Calculated properties

- rock-salt ZrN (Fm-3m): r2SCAN D(E) averaged from about 0.2 eV below to about 0.2 eV above EF 0.316 states/eV per atom, mean Fermi velocity ⟨vF⟩ 10.65 10⁵ m/s
- CoPdNiSi6 (Imm2): MACE-MPA-0 (machine-learned potential) cell volume per atom 14.1 Å³/atom
- SnGeS2Te2 (Pm), at 4.5 GPa: r2SCAN+D3(BJ) calculated E_gap 0.00 eV
- Cs6NiCdO2 (P-6m2), -1.5% biaxial strain in the (10-10) plane: MACE-MPA-0 (machine-learned potential) cell volume per atom 48.2 Å³/atom
- CdF2 (P42/mnm), +1.2% biaxial strain in the (001) plane: PBEsol energy difference ΔE with respect to the unstrained lattice 0.871 meV atom⁻¹, mean in-plane normal stress in the tension-positive convention 1.061 GPa
- Ca2AuScO4 (P4/mmm): RPBE cell volume per atom 14.7 Å³/atom
- SrRuO3 (I4/mcm), +2.4% uniaxial strain along [100], other dimensions held: AM05 total magnetic moment per atom 0.32 Bohr magnetons per atom; vs lab value: unstrained SrRuO3 (orthorhombic perovskite, Pnma): saturation moment per atom 0.32 μB (single crystal, magnetization)
- HfGeO4 (Pmmn): PBEsol cell volume per atom 10.4 Å³/atom; vs lab value: HfGeO4 (I41/a): volume 10.34 Å³/atom (diffraction)
- ordered W0.5Mo0.5S0.75Se1.25 (P3m1), under biaxial strain of -1.5% in the (0001) plane: GFN1-xTB (tight binding) energy difference ΔE with respect to the unstrained lattice 5.018 meV atom⁻¹, mean in-plane normal stress in the tension-positive convention -2.989 GPa
- olivine Mg2SiO4, pressurized to 2.5 GPa: HSE06@PBE calculated E_gap 6.85 eV; vs lab value: Mg2SiO4 (forsterite, Pnma) at ambient pressure: band gap 7.8 eV
- ordered Hf0.5Zr0.5SSe, freestanding sheet, strained +3% along both in-plane axes: HSE06@PBE (remark: doubtful) E_vac − E_VBM 6.59 eV
- Ge3Si (P-4m2): PBEsol lowest q = 0 optical phonon frequency ν_opt (minus sign if imaginary) 81.27 cm-1
- MgCd2ZnTe4 (Pm): PBEsol ΔHf -0.48 eV per atom
- ordered Mg0.5Zn0.5O (Cm), 50% unlike-species pairs, Cm ordering: MACE-MPA-0 (machine-learned potential) energy difference ΔE with respect to the Cm arrangement having 56% dissimilar-atom pairs 1.722 meV atom⁻¹
- ordered Ge2.5Si0.5N4 (Pm), ε_[001] = +2%, uniaxial: HSE06@PBE calculated E_gap 3.59 eV
- BaPbSn2O6 (Amm2), under biaxial strain of -4.5% in the (100) plane: GW (G0W0 from PBE) calculated E_gap 3.24 eV
- Hf2AuAl3 (R-3m), +2.4% biaxial strain in the (11-20) plane: LDA lattice parameter a 5.318 Å, c 12.89 Å, ρ_calc 10.22 g cm⁻³, mean nearest-neighbour distance 2.750 Å, min. Hf–1NN distance 3.030 Å, maximum first-shell bond length around hafnium 3.312 Å
- Ga2AlN3 (Immm): r2SCAN cell volume per atom 9.0 Å³/atom
- NiAs-type MnSe (P63/mmc), under biaxial strain of -2% in the (0001) plane: LDA cell volume per atom 16.8 Å³/atom; vs lab value: unstrained MnSe (P63mc): volume 24.70 Å³/atom (diffraction)
- Pb2BiTaO6 (Fm-3m): HSE06@PBE calculated E_gap 1.61 eV
- Pb2NbZrO6 (P4/mmm), +2% biaxial strain in the (001) plane: r2SCAN D(E) averaged from about 0.2 eV below to about 0.2 eV above EF 0.356 states/eV per atom, energy difference ΔE with respect to the unstrained lattice 10.92 meV atom⁻¹, mean in-plane normal stress in the tension-positive convention 6.043 GPa
- Rb2TeCl6 (Fm-3m), at 1 GPa: HSEsol calculated Eg^dir 3.376 eV
- LiAgGeS3 (P21), -1% biaxial strain in the (001) plane: PBE maximum first-shell bond length around lithium 2.522 Å, out-of-plane strain ε⊥ for the (001) orientation 0.950 %
- LaBiAl2O6 (R32), under biaxial strain of +2% in the (0001) plane: HSE06@PBE calculated Eg^dir 3.829 eV
- ordered Hf0.5Zr0.25Ti0.25O2 (P-42m), under biaxial strain of +2.4% in the (001) plane: r2SCAN mean in-plane normal stress in the tension-positive convention 10.28 GPa
- GeSSe, freestanding sheet, strained +3% along both in-plane axes: PBE+D3(BJ) (remark: doubtful) E_vac − E_VBM 6.31 eV
- PbHgS2 (P3m1): PBE+U electron band mass 0.18 mₑ
- Ag5CuSn2 (Pmm2), ε_[100] = -4.5%, uniaxial: MACE-MPA-0 (machine-learned potential) energy difference ΔE with respect to the unstrained lattice 7.179 meV atom⁻¹, uniaxial stress (+ tensile, − compressive) -2.781 GPa
- α-Ca2SiO4 (P-3m1): HSE06@PBE calculated Eg^dir 6.023 eV
- SrMgO2 (Pnma): PBE ΔHf -2.61 eV per atom
- LaLuO3 (P21/m): PBE calculated Eg^dir 4.209 eV; vs lab value: LaLuO3 (Pnma): optical gap 5.6 eV (at an unstated temperature, on a single crystal)
- ordered Hf0.5Ti0.5O2 (Pmc21): PBE+U electron band mass 1.66 mₑ